How well do first-principles methods describe GdB4 (P4/mbm)?

### Lattice constant c
| source | value | notes |
|---|---|---|
| PBEsol | 4.012 Å | calculated |
| expt. | 4.047 Å | tetragonal |
| expt. | 4.048 Å | 295 K, synchrotron powder XRD |
| expt. | 4.048 Å | UB4 type |

### Bulk modulus
| source | value | notes |
|---|---|---|
| PBE | 174 GPa | calculated |
| expt. | 177.2 GPa | powder, 295 K, diamond-cell XRD to 10 GPa |

### Lattice constant a
| source | value | notes |
|---|---|---|
| PBEsol | 7.091 Å | calculated |
| expt. | 7.144 Å | tetragonal |
| expt. | 7.145 Å | 295 K, synchrotron powder XRD |
| expt. | 7.133 Å | tetragonal |

### Density
| source | value | notes |
|---|---|---|
| r²SCAN | 6.47 g/cm³ | calculated |
| PBE | 6.46 g/cm³ | calculated |
| expt. | 6.47 g/cm³ | tetragonal |
| expt. | 6.444 g/cm³ | X-ray density |

### Young's modulus
| source | value | notes |
|---|---|---|
| r²SCAN | 362 GPa | calculated |
| PBE | 343 GPa | calculated |
| expt. | 380 GPa | - |